Computed values

r²SCAN run on CdIn2O4 (cadmium indate) (space group P-42m) finished: atomic volume = 17.6 Å^3/atom [experiment: CdIn2O4 (Fd-3m): volume = 13.75 Å³/atom (diffraction)]
rVV10 run on C14H12N2Se4 (space group P-1) finished: atomic volume = 11.1 Å^3/atom
WC run on Mg2GeTe4 (space group I-42m) finished: atomic volume = 33.6 Å^3/atom
GGA-PBEsol run on Mg2Cd3Se3TeS (space group Cm) finished: atomic volume = 27.7 Å^3/atom
r²SCAN run on manganese aluminum boride MAB phase, [001] axis strained uniaxially by +2% finished: atomic volume = 9.0 Å^3/atom [experiment: unstrained Mn2AlB2 (Cmmm): volume = 9.35 Å³/atom (diffraction)]
GGA-PBEsol run on Al2Ga5InP2As6 (space group Fmm2), (001)-plane biaxial strain: -4.5% finished: atomic volume = 21.6 Å^3/atom
r²SCAN run on CuMgSTe (space group P4/mmm), P = 3 GPa finished: atomic volume = 19.1 Å^3/atom
r²SCAN+D3(BJ) run on Ti2S2TeSe (space group Pmc21) finished: atomic volume = 22.2 Å^3/atom
PET-OMat-S (machine-learned potential) run on PuF3 (space group P63/mmc), +0.8% uniaxial strain along [11-20] finished: atomic volume = 13.5 Å^3/atom
r²SCAN+D3(BJ) run on C7H8N4Te (space group P21), P = 3 GPa (remark: doubtful: the cell isn't fully relaxed) finished: atomic volume = 9.0 Å^3/atom
GGA-PBEsol run on Nb3ZnIn2 (space group P4/mmm) finished: atomic volume = 17.8 Å^3/atom
LDA run on CuPtWNb (space group Pmm2) finished: atomic volume = 14.5 Å^3/atom